With PBEsol, we obtain for a neutral Ga vacancy defect in AuCu3-type Ga3Lu (32-atom cell) (remark: doubtful) a density of states within about 0.4 eV of the Fermi level of 0.360 states/eV per atom. Calculations on a (10-10) slab of Al2N3Sc (P-3m1, #164) (9.1 Å film) with BLYP yield an ionization energy of 3.70 eV. Calculations on a (1 0 0) slab of platinum dialuminide (PtAl2) (I4/mcm, #140) (15.2 Å film) with PET-MAD-S 1.6 (machine-learned potential) yield a surface energy of 1.63 J/m2. With LDA, we obtain for Te substituting for Sb in In2PSb (P3m1) (under +0.5% of biaxial strain in the (0001) plane, 1 in 9) a substitution energy of -0.13 eV. Calculations on a (1 1 0) slab of Ni4W (I4/m, #87) (8.0 Å film) with PBE yield a work function of 4.40 eV. With PET-OMat-S (machine-learned potential), we obtain for a Mn-on-Cu substitution in chalcopyrite CGSe (under -1.6% of biaxial strain in the (001) plane, 1 in 8) a substitution energy of 0.38 eV. With r²SCAN+D3(BJ), we obtain for a sheet of HfS8Sn3 (C2/m, #12) (1 layer) a cleavage energy of 0.29 J/m2. With PBEsol, we obtain for a neutral Bi vacancy defect in hexagonal trisodium bismuthide (P63/mmc, #194) (24-atom cell, Bi-rich) a formation energy of 1.46 eV. Calculations on a (0001) slab of hcp palladium (6.8 Å film) with PBE yield a work function of 5.31 eV. When Pd (phase not stated) is measured, the work function is 5.19 eV (electrocatalyst sample, UPS). With PBE+D3(BJ), we obtain for a sheet of Sr2CuO2I2 (I4/mmm) (2 layers) a cleavage energy of 0.33 J/m2. Calculations on Ge2BiSbTe4Se (Cm) with PBEsol (remark: doubtful: it includes the strain energy of another functional's geometry) yield an energy of mixing from Ge2BiSbTe5 and Ge2BiSbSe5 in the Cm structure of 0.590 meV/atom. Calculations on the (010) surface of GeSi2N4 (P21/m) (5.9 Å film) with PBEsol yield an ionization energy of 6.23 eV. With r²SCAN+D3(BJ), we obtain for a sheet of MoSe2Te2W (Pmn21, #31) (1 layer) (remark: doubtful) an electron affinity of 4.54 eV. With MS2, we obtain for a Pb-on-Tl substitution in CSTl2V (P-6m2, #187) (7.14% Pb) a density of states within about 0.4 eV of the Fermi level of 0.219 states/eV per atom, a spin polarisation near the Fermi level of 21.76 %, a net spin moment of the cell of 7.046 μB and a largest spin moment on one atom of 1.335 μB. Calculations on cubic diamond (carbon) with PBE yield a calculated widest gap near the Fermi level of 4.155 eV and a calculated gap between filled and empty levels of 4.155 eV. In the lab, it shows a band gap of 5.6 eV (diamond, 300 K). With PBE, we obtain for a neutral Ta vacancy defect in N3Nb2Ta (P-6m2, #187) (24-atom cell, from the pure elements) (remark: doubtful: it includes the strain energy of another functional's geometry) a formation energy of 3.37 eV. With LDA, we obtain for neutral Cu on the I site in gamma-copper monoiodide (32-atom cell, Cu-rich) a formation energy of 3.18 eV. Calculations on neutral Zn on the Te site (next to 6 Mn) in Mn2Te3Zn (P-3m1, #164) (24-atom cell) with PBEsol yield a density of states within about 0.4 eV of the Fermi level of 0.552 states/eV per atom, a spin polarisation near the Fermi level of -10.08 %, a net spin moment of the cell of 31.18 μB and a largest spin moment on one atom of 3.781 μB. Calculations on neutral Mo on the Co site in Co4HfMo (F-43m, #216) (24-atom cell) with PBEsol yield a mean outward shift of the defect site's first shell of neighbours of 0.023 Å and a largest shift of a host atom of 0.120 Å. With LDA, we obtain for a (1 1 0) slab of thortveitite-type indium pyrosilicate (15.4 Å film) an ionization energy of 7.60 eV. Calculations on a Zn-on-Al substitution (next to 8 Al and 4 Mg) in Al3Mg (Cmmm, #65) (1 in 24) with PBE (remark: doubtful: it includes the strain energy of another functional's geometry) yield a substitution energy of 0.04 eV. Calculations on I substituting for Cl (site 4 of 4) in HfTiCl8 (P2) (1 in 24) with PBE+D3(BJ) yield a substitution energy of 0.94 eV. Calculations on the (10-10) surface of hcp Al (P63/mmc) (9.8 Å film) with PBEsol yield a calculated band gap of 0.00 eV. As measured, bulk Al (Fm-3m) has a band gap of 0 eV (a metal, no gap). With rVV10, we obtain for a Hg-on-In substitution (4-fold site) in In2Te6Zn3 (P3m1, #156) (1 in 6) a substitution energy of 0.46 eV. With PBEsol, we obtain for a neutral Zr vacancy defect (next to 8 As and 1 Se) in As3SeZr2 (P4mm, #99) (24-atom cell) a mean outward shift of the defect site's first shell of neighbours of -0.041 Å and a largest shift of a host atom of 0.076 Å. With HSE06@PBE, we obtain for a sheet of SSeZr (P3m1, #156) (2 layers) (remark: doubtful) an ionization energy of 6.24 eV. Calculations on a neutral Bi vacancy defect (site 1 of 2) in AgBi3Na2S6 (P-1, #2) (24-atom cell) with PBE (remark: doubtful) yield a net spin moment of the cell of 0.336 μB and a largest spin moment on one atom of 0.063 μB. Calculations on iron palladium (FePd) (P63/mmc, #194) with PBEsol yield a net magnetic moment of 1.58 μB/atom. When Fe0.5Pd0.5 (alloy, Fm-3m) is measured, the saturation moment per atom is 1.586 μB. With mBJ, we obtain for W substituting for Nb in YNbO4 (P2/c) (1 in 4) a net spin moment of the cell of 1 μB and a largest spin moment on one atom of 0.805 μB. Calculations on the (010) surface of Ti3MoCN (Imm2) (6.3 Å film) with PBEsol yield a work function of 3.56 eV. With PBEsol, we obtain for Hf3O8Ti (I-42m, #121) a static dielectric constant of 47.6. Calculations on a sheet of gamma-GaSe (R3m) (2 layers) with PBEsol+D3(BJ) yield an electron affinity of 3.79 eV. In the lab, GaSe (phase not stated) shows an electron affinity of 3.35 eV.